compound & symmetry & system & theory & calculated band gap [eV] & measured \\
\hline
GeTiO3 & P4mm & P = 12 GPa & HSEsol & 2.50 & - \\
C4H11NO2Te & Pmn2_1 & P = 6 GPa & M11 & 8.79 & - \\
Ba2ZnWO6 & Fm-3m & - & r2SCAN meta-GGA & 3.40 & - \\
sulvanite Cu3VS4 & P-43m & - & GGA-PBEsol & 1.03 & band gap = 1.3 eV (infrared absorption edge) \\